Calculated properties

When rhombohedral Sc3In3GaN7 (R3m) ((0001)-plane biaxial strain: -1%) is calculated with r2SCAN, the energy relative to the unstrained structure is 3.474 meV atom⁻¹ and the mean in-plane stress σ∥ (positive = tensile) is -4.878 GPa.
When MoSi (P213) (on the lattice of VSi) is calculated with MGGAC, the DOS within ~0.2 eV of EF is 0.563 states/eV per atom.
We ran MACE-MPA-0 (machine-learned potential) on VRuCo2 (P4/mmm) and found that its V/N is 11.9 Å3/atom.
We ran SevenNet-l3i5 (machine-learned potential) on monoclinic CaAs2 (P21/m) and found that its maximum zone-centre phonon frequency ω_max of the modelled cell is 223.9 cm^-1.
Experimentally, Sr2CuO3 (Immm) has a volume of 14.54 Å³/atom (diffraction). We ran PBEsol on orthorhombic Sr2CuO3 (Immm) and found that its V/N is 14.3 Å3/atom.
Experiment gives unstrained MgMoO4 (C2/m) a refractive index of 1.84 (powder, at 589 nm, greatest principal value, grain immersion in white light). We ran HSE06+BSE on wolframite-type MgMoO4 ((001)-plane biaxial strain: -2.4%) and found that its lowest direct exciton binding energy is 0.762 eV, its first bright exciton energy EX is 3.343 eV and its index of refraction at 589 nm (excitons included) is 2.398.
We ran vdW-DF-C09 on trigonal SrMg2H6 (P-31m) ((11-20)-plane biaxial strain: -2.25%) (remark: without LO-TO splitting) and found that its highest-frequency Γ mode without LO–TO splitting is 1380 cm^-1.
We ran PBEsol on Ca6PtAg (Amm2) (+2.25% uniaxial strain along [010]) and found that its DOS within ~0.2 eV of EF is 0.760 states/eV per atom, its energy relative to the unstrained structure is 1.188 meV atom⁻¹ and its σ_uniaxial (tensile > 0) is 0.561 GPa.